Calculated properties

compound  space group  case  method  remark  calculated band gap [eV]  experiment
Bi4Se3O4  Amm2  -  HSE06 hybrid DFT  -  1.24  -
chalcopyrite CuBS$_{2}$  -  biaxially strained by +2.25% in the (100) plane  PBEsol+D3(BJ)  -  1.96  CuBS2 (I-42d): optical gap 3.61 eV (at an unstated temperature, by diffuse reflectance, on a powder)
HfTiLi2  P4mm  on the lattice of HfTiAg2  HSE06 hybrid DFT  -  0.00  -
Ga$_{2}$In$_{2}$NSb$_{3}$  Cm  under an applied pressure of 3 GPa  r2SCAN meta-GGA  -  0.00  -
AlMoNb$_{4}$  P4/mmm  -  HISS  -  0.00  -
SnGe$_{4}$  R3m  -1.6% strain applied along the [0001] axis  r2SCAN meta-GGA  -  0.00  -
V$_{2}$ZrN$_{3}$  R32  -  HSE06 hybrid DFT  -  0.00  -
Hf$_{3}$Sr$_{2}$S$_{8}$  C2/m  under an applied pressure of 4 GPa  HSE06 hybrid DFT  -  2.48  -
TiSSe  Pmn2$_{1}$  in the unit cell of SnSSe  rVV10  -  0.41  -
Ag$_{2}$BaGeSSe$_{3}$  P1  -2% strain applied along the [100] axis  GW (G0W0 from r2SCAN)  -  1.28  -
CdAg$_{2}$SiTe$_{4}$  I$\bar{4}$2m  in the unit cell of Ag$_{2}$ZnSiTe$_{4}$  HSE06 hybrid DFT  -  1.27  -
Ga$_{3}$PAs$_{2}$  Imm2  in the unit cell of In$_{3}$PAs$_{2}$  mBJ  -  0.24  -
scandium monotelluride  P6$_{3}$/mmc  biaxially strained by -0.8% in the (0001) plane  r2SCAN meta-GGA  -  0.00  -
Mg3Pd3In  R-3m  -  HISS  -  0.00  -
LaAlCN2O2  P3m1  -  HSE06 hybrid DFT  -  4.01  -
Al$_{4}$As$_{3}$Bi  P$\bar{4}$3m  -  GW (G0W0 from r2SCAN)  -  1.13  -
Ta$_{2}$YLaO$_{8}$  P2  biaxially strained by +2.4% in the (001) plane, cell otherwise fixed  DD-RSH-CAM  -  6.86  -
MgZnO2  Cmmm  at 3 GPa  r2SCAN meta-GGA  -  2.63  Mg0.5Zn0.5O (alloy): band gap 4.5 eV (film, metastable solid solution)
BiRuTiLi  F$\bar{4}$3m  in the unit cell of LiTiRuSb  DFT (PBEsol)  -  0.87  -
Cd$_{2}$SSe  I$\bar{4}$2d  -  DFT-LDA  -  0.59  -
Zn$_{3}$MgTe$_{4}$  P3m1  -  GW (G0W0 from PBE)  -  2.26  Zn3MgTe4 (alloy, F-43m): band gap 2.4 eV (UV-vis-NIR transmittance)
AlGaNP  Pmc2$_{1}$  -  HSE06 hybrid DFT  -  1.07  -
HRhO$_{2}$  Pmn2$_{1}$  -  DFT-LDA  -  0.44  -
rutile tin dioxide  -  uniaxially strained by -3% along [001], zero transverse strain  vdW-DF3-opt1  -  1.35  unstrained SnO2 (rutile, P42/mnm): band gap 3.7 eV (0 K)
ZrHf$_{3}$C$_{4}$  Pm$\bar{3}$m  -  LDA (VWN)  -  0.00  -
SrTiN2  P4/nmm  -  HSEsol  -  1.87  band gap 1.63 eV (polycrystal, optical absorption edge)
SnCoMn$_{2}$  F$\bar{4}$3m  biaxially strained by +2% in the (111) plane  DFT (PBEsol)  doubtful  0.00  -
Fe$_{3}$Co$_{2}$  C2/m  biaxially strained by +2.4% in the (001) plane, cell otherwise fixed  PBEsol+DMFT  -  0.00  -
SiSn  Imm2  uniaxially strained by -4.5% along [001], zero transverse strain  r2SCAN meta-GGA  -  0.00  -
YNa$_{3}$P$_{2}$O$_{8}$  C2/m  -  r2SCAN meta-GGA  -  5.61  -
SnHfS$_{4}$  P3m1  uniaxially strained by +4.5% along [1$\bar{1}$00], zero transverse strain  HSE06+D3  -  1.99  -
ScYSbAsO$_{8}$  I$\bar{4}$m2  -  HISS  -  6.02  -